Computed values

Crystal, Symmetry, System, Theory, Result, experimental value
NiV3(PO4)4, Pm, -, r²SCAN+U, "computed smallest direct band-gap energy E_g,dir 0.32 eV", -
FeC6H2O4N2·2H2O, "P-1, No. 2", -, r²SCAN+rVV10, mean Fe spin magnetic moment including the spin polarization it induces 4 μB, -
C10H8Hg2N6S4, "C2/c, No. 15", -, r²SCAN+rVV10, cell volume per atom 13.8 Å3/atom, "volume 14.19 Å³/atom (100 K, diffraction)"
Sr2InNbO6, "C2/m, No. 12", -, r²SCAN, Pugh's ratio B/G 2.27; longitudinal speed of sound 6.54 km/s; shear wave velocity 3.44 km/s; Debye-averaged speed of sound 3.85 km/s; Debye temperature (Θ_D) 482 K; minimum lattice thermal conductivity 1.3 W m⁻¹ K⁻¹, -
K2MgThTe4, "P2/m, No. 10", -, r²SCAN+rVV10, main component V_zz of the EFG tensor at Mg 0.59 ×10²¹ V/m²; asymmetry parameter η of the Mg EFG tensor 0.38; Mg NQCC (absolute value) 2.86 MHz; highest nuclear quadrupole resonance frequency of magnesium 0.834 MHz; main component V_zz of the EFG tensor at Th -9.74 ×10²¹ V/m²; asymmetry parameter η of the Th EFG tensor 0.35, -
LiTlIn2I4, P2/m, -, r²SCAN+SOC, spin-orbit-induced spin splitting in the valence band 0.00 meV; k-linear spin-splitting coefficient of the valence band 0.00 eV Å; SOC-induced conduction-band spin splitting 0.00 meV; SOC-induced spin-splitting parameter α (conduction band) 0.00 eV Å, -
Cs2SrInSb2, "Ibam, No. 72", -, r²SCAN+rVV10, NN In–Sb separation 3.12 Å; NN Sr–Sb separation 3.28 Å; NN Cs–Sb separation 3.81 Å, -
Au6InGe2, C2/m, -, r²SCAN, N(E_F) with SOC 0.30 per eV per atom, -
Ca2NiVO6, "P21/m, No. 11", -, r²SCAN+U, plasma energy ħω_p 1.77 eV; root-mean-square Fermi velocity 2.88 ×10⁵ m/s; ρ_0λ product 47.6 ×10⁻¹⁶ Ω m²; lowest plasma frequency ω_p 1.61 eV; maximum Drude plasma frequency 1.90 eV; ρλ along the most favorable axis 38.4 ×10⁻¹⁶ Ω m², -
Sc4GaGeN, Cmcm, -, r²SCAN, Sc 3d electron count per atom (filled states) 1.7; normalized first moment of the occupied Sc 3d projected density of states about E_F -2.43 eV; Ga 4s electron count per atom (filled states) 1.3; normalized first moment of the occupied Ga 4s projected density of states about E_F -6.45 eV; Ga 4p electron count per atom (filled states) 2.8; normalized first moment of the occupied Ga 4p projected density of states about E_F -1.64 eV, -
kusachiite (bismuth cuprate), -, -, r²SCAN, K_0 61 GPa, -
NaCu2SbCl6, "R-3, No. 148", recoil-free γ-ray resonance absorption by antimony-121, r²SCAN+rVV10, Sb Mössbauer isomer shift with respect to InSb -10.58 mm/s; Sb quadrupole coupling constant 0.61 mm/s; main component V_zz of the EFG tensor at Sb -1.39 ×10²¹ V/m²; asymmetry parameter η of the Sb EFG tensor 0.00, -